| compound | space group | case | method | remark | mean atomic volume [Å^3/atom] | expt. |
|---|---|---|---|---|---|---|
| Co4CuAgAl2 | Cmmm | +4.5% biaxial strain in the (001) plane | EAM (force field) | - | 14.2 | - |
| Ag2CdSe4 | I41/a | at 8 GPa | hybrid DFT (HSE06) | - | 20.6 | - |
| rhombohedral graphite (carbon) | R-3m, rhombohedral | - | r²SCAN+rVV10 | - | 8.7 | volume = 8.74 Å³/atom (diffraction) |
| MgCu2SiTe3Se | Cm | - | DFT (PBEsol) | - | 25.7 | - |
| orthorhombic ordered Sn3Te0.5Se1.5 | Amm2, orthorhombic | - | r²SCAN+rVV10 | - | 28.5 | - |
| CdI2-type SiS2 | P-3m1 | -0.5% uniaxial strain along [11-20] | PET-OMat-S+D3(BJ) (machine-learned potential) | - | 17.9 | unstrained SiS2 (I-42d): volume = 21.34 Å³/atom (diffraction) |
| Ca10CuAg | I4/mmm | - | DFT (PBEsol) | - | 34.1 | - |
| AgMn2InTe4 | I-42m | +1.5% biaxial strain in the (001) plane | MS0 | - | 32.5 | - |
| tetragonal CaScTaCu2 | I-4m2, tetragonal | - | WC | doubtful: it relaxed to a cell whose proportions differ from the given one's by over 8% | 19.8 | - |
| InGa4P3Sb2 | R3m | +1.5% biaxial strain in the (0001) plane | r²SCAN+D3(BJ)-ATM | - | 25.0 | - |
| hexagonal CuZnIn2 | P6_3/mmc, hexagonal | - | PET-OMAD-S (machine-learned potential) | - | 19.4 | - |
| tetragonal ordered Mg0.25Cd0.25Zn0.5S | I-42m, tetragonal | - | DFT (PBEsol) | - | 21.3 | - |